ordered GaSe0.5S0.5 (space group #187), [1-100] axis strained uniaxially by -1% by optB88-vdW -> CBM effective mass 0.15 m_e
B3 aluminum arsenide by PBEsol (remark: without LO-TO splitting) -> highest Γ-point phonon frequency 353 cm-1 [expt.: highest zone-centre phonon 363 cm⁻¹ (zinc blende, Raman)]
paraelectric lithium tantalate by MACE-MPA-0+D3(BJ) (machine-learned potential) -> formation energy from the elements -2.91 eV per atom [expt.: LiTaO3 (hexagonal, R3c): formation enthalpy -1419.2 kJ/mol (298 K)]
GaB4N3P2 (space group #160), under biaxial strain of +1% in the (0001) plane by GFN1-xTB (tight binding) -> E_strained − E_unstrained 2.402 meV/atom, average in-plane stress (tensile positive) 3.905 GPa
SnGe3S4 (space group Pm) by optB88-vdW (remark: doubtful: it includes the strain energy of another functional's geometry) -> formation energy from the elements -0.54 eV per atom
ordered AlAs0.5Sb0.5 (space group #156) by r2SCAN -> CBM effective mass 0.12 m_e
wurtzite Si0.5Ge0.5 by LDA -> polycrystalline shear modulus in the Voigt-Reuss-Hill approximation 61.21 GPa, Young's modulus E in the Hill approximation 148.4 GPa, ΔE relative to Imm2 22.42 meV/atom
HfZr2VN4 (space group #99) by PBE -> mean atomic volume 11.4 Å^3/atom
InAl2P3 (space group #156) by LDA -> polycrystalline shear modulus in the Voigt-Reuss-Hill approximation 41.61 GPa, Young's modulus E in the Hill approximation 106.9 GPa, C11 145.5 GPa, C12 54.76 GPa, C13 46.01 GPa
Pb2NiMoO6 (space group #87) by PBE+U -> magnetization M 0.00 μB/atom
Fe7Pt8Ni (space group Cmmm), -2% biaxial strain in the (001) plane by PBEsol -> mean atomic volume 13.0 Å^3/atom
W2MoO9 (space group #65) by PET-OMAD-S (machine-learned potential) (remark: without LO-TO splitting) -> highest Γ-point phonon frequency 947 cm-1
Zr2PtNiSi2 (space group #11) by PBE -> D(E) averaged from about 0.4 eV below to about 0.4 eV above E_F 0.409 states/eV per atom
Ga3ScO6 (space group Cm), -1.2% biaxial strain in the (001) plane by MACE-MPA-0 (machine-learned potential) -> E_strained − E_unstrained 3.110 meV/atom, average in-plane stress (tensile positive) -3.621 GPa
δ-NiIn by LDA (remark: doubtful: it includes the strain energy of another functional's geometry) -> formation energy from the elements -0.07 eV per atom [expt.: NiIn (P6/mmm): formation enthalpy -47.3 kJ/mol, or -0.245 eV per atom (at 298 K)]
CdHgZnSe3 (space group #44) by MACE-MPA-0 (machine-learned potential) -> mean atomic volume 28.2 Å^3/atom
GaAlB2N4 (space group Cm), -1% biaxial strain in the (100) plane by PBEsol -> mean atomic volume 8.1 Å^3/atom
omega-titanium by GFN1-xTB (tight binding) -> lowest optical phonon frequency at Γ (imaginary shown as negative) -48.75 cm-1
ordered Zr0.5Ti0.5O2 (space group #13), under biaxial strain of +2% in the (010) plane by HSE06 (remark: doubtful: the step to a band edge, which was taken from another method's bands, may not hold here) -> calculated band-gap energy 4.42 eV [expt.: unstrained Zr0.5Ti0.5O2 (alloy, Pbcn): band gap 3.65 eV (diffuse reflectance at room temperature)]
SnGe6Pb (space group #156) by PBEsol -> calculated band-gap energy 0.00 eV
ScTiO3 (space group R-3c) by PBE -> magnetization M 0.20 μB/atom
SbAl3PAs3 (space group Pm) by PBEsol (remark: doubtful) -> polycrystalline shear modulus in the Voigt-Reuss-Hill approximation 23.95 GPa, Young's modulus E in the Hill approximation 62.32 GPa, Poisson's ratio from the Hill-averaged bulk and shear moduli 0.301, longitudinal acoustic velocity (polycrystalline average) 4.536 km/s, shear sound speed (polycrystalline) 2.421 km/s, Θ_D (elastic) 282.0 K
MoWTe4 (space group P-6m2) by PBE -> CBM effective mass 0.82 m_e
Pt3PdGeSi3 (space group #6) by r2SCAN -> a-axis length 5.650 Å, lattice parameter b 3.599 Å, cell length c 6.044 Å, crystallographic density D_x 11.46 g cm⁻³, ⟨d_NN⟩ 2.433 Å, β (conventional cell) 90.15 deg